Crystal & Space group & Case & Theory & Atomic volume [A^3/atom] & measured \\
\hline
Tl$_3$CrBrCl$_4$ & P4/mbm & - & r2SCAN+U+rVV10 & 28.8 & - \\
CsNaBe2O3 & Amm2 & - & r2SCAN+rVV10 & 17.9 & - \\
Cs$_3$W$_5$S$_{10}$F$_3$ & P-1 & - & r2SCAN+rVV10 & 21.1 & - \\
CaZn(CO3)2 & R32 & no spin & r2SCAN & 10.9 & - \\
MgNiAl$_4$S$_8$ & R3m & - & r2SCAN & 18.2 & - \\
Ba5Pd2Pb & I4/mcm & - & r2SCAN & 38.4 & - \\
SrBiO$_2$Cl & I4$_1$/amd & - & r2SCAN+rVV10 & 20.0 & - \\
Sr$_2$CuAlO$_4$ & Fmm2 & - & r2SCAN+rVV10 & 14.8 & - \\
Sb2(HPO3)3 & P-1 & - & r2SCAN+rVV10 & 13.6 & volume = 13.85 Å³/atom (diffraction) \\
Rb$_2$LiAlF$_6$ & R-3m & - & PBE & 14.4 & - \\
AuRhO$_2$ & R-3m & - & r2SCAN+rVV10 & 12.6 & - \\
TaBeGe & P6$_3$/mmc & - & r2SCAN & 13.4 & - \\
Cs$_2$Be$_3$TeS$_3$ & Cc & - & r2SCAN+rVV10 & 23.7 & - \\
Cs$_3$Ag$_2$AuBi$_2$ & C2/m & - & r2SCAN+rVV10 & 37.0 & - \\
YPt$_5$ & F-43m & - & r2SCAN & 17.4 & - \\
RbTaTeO6 & Imma & - & r2SCAN & 15.1 & - \\
CsGaSe2-mC16 & C2/c & - & r2SCAN+rVV10 & 33.3 & - \\
Zr2CoOs & Fm-3m & - & r2SCAN & 17.2 & - \\
Fe$_2$As$_2$O$_7$ & C2 & - & r2SCAN+U & 12.2 & - \\
lanthanum mononitride & P6$_3$/mmc & - & PBE & 21.6 & LaN (Fm-3m): volume = 18.50 Å³/atom (diffraction) \\
PbF3 & Cmme & - & r2SCAN+rVV10 & 14.2 & - \\
KMoBr4 & Cmcm & - & r2SCAN+rVV10 & 31.5 & - \\
AsTeS & Pba2 & - & r2SCAN+D4 & 31.5 & - \\
LiMnPO4·6H2O & R3 & - & r2SCAN+U+rVV10 & 8.2 & - \\